Computed values

With PBE+D3(BJ), we obtain for the Cl_{Se} defect (site 1 of 3) in ordered MoS0.5Se1.5 (Pmn21) (site fraction 1/12) a theoretical max. energy gap near EF of 0.556 eV and a theoretical energy gap between occupied and unoccupied states of 0.000 eV.
Calculations on quartz-type beryllium fluoride (P3121) with r2SCAN+rVV10 yield a theoretical max. energy gap near EF of 9.459 eV and a theoretical energy gap between occupied and unoccupied states of 9.459 eV.
Calculations on In1 P1 S4 (I-4) with PBE+D3(BJ) yield a theoretical max. energy gap near EF of 2.311 eV and a theoretical energy gap between occupied and unoccupied states of 2.311 eV. As measured, it has a band gap of 3.44 eV.
With HSE06, we obtain for the N_{O} defect (4-fold site) in Li1 Mn1 O4 V1 (Cmcm) (N doping level: 12.5%) (remark: not the ground state) a theoretical max. energy gap near EF of 0.878 eV, a theoretical energy gap between occupied and unoccupied states of 0.124 eV, a cell spin magnetic moment of 9 Bohr magnetons and a maximum spin magnetic moment on a single atom of 4.203 Bohr magnetons.
Calculations on ordered In0.75Ga0.25Se (P3m1) with HSE06@PBE yield a theoretical max. energy gap near EF of 0.953 eV and a theoretical energy gap between occupied and unoccupied states of 0.953 eV.
With PBEsol0, we obtain for Ge2 Sb1 Sc1 Te5 (P3m1) a theoretical max. energy gap near EF of 1.285 eV and a theoretical energy gap between occupied and unoccupied states of 1.285 eV.
Calculations on the neutral v_{Se} defect (site 3 of 4) in ordered W0.75Mo0.25Se2 (P-6m2) (36-atom simulation cell) with RPBE yield a theoretical max. energy gap near EF of 0.699 eV and a theoretical energy gap between occupied and unoccupied states of 0.699 eV.
With HSE06, we obtain for hexagonal diamond Si (P63/mmc) (under -1.5% of biaxial strain in the (0001) plane) a theoretical max. energy gap near EF of 0.988 eV and a theoretical energy gap between occupied and unoccupied states of 0.988 eV. Measurements on unstrained Si (4-layer polytype, P63/mmc) find a band gap of 1.2 eV (optical transmission).
With HSE06, we obtain for the neutral Ti_{Hf} defect in ordered Hf0.5Ti0.5O2 (Pmc21) (24-atom simulation cell) a theoretical max. energy gap near EF of 4.254 eV and a theoretical energy gap between occupied and unoccupied states of 4.254 eV. Measurements on Hf0.5Ti0.5O2 (orthorhombic, Pbcn) find an optical gap of 3.42 eV (nanostructure, nanocrystalline sputtered film, allowed indirect transition, optical transmission).
With B3LYP, we obtain for ordered Sc0.5In0.5N (R-3m) a theoretical max. energy gap near EF of 3.478 eV and a theoretical energy gap between occupied and unoccupied states of 3.478 eV.
With HSE06, we obtain for 2H-tungsten disulphide (+2.4% biaxial strain in the (0001) plane) a theoretical max. energy gap near EF of 1.302 eV and a theoretical energy gap between occupied and unoccupied states of 1.302 eV. When unstrained WS2 (P63/mmc) is measured, the band gap is 1.4 eV (indirect, bulk).
With HSE06@PBE, we obtain for In2GeSiO7 (Cm) a theoretical max. energy gap near EF of 4.179 eV and a theoretical energy gap between occupied and unoccupied states of 4.179 eV.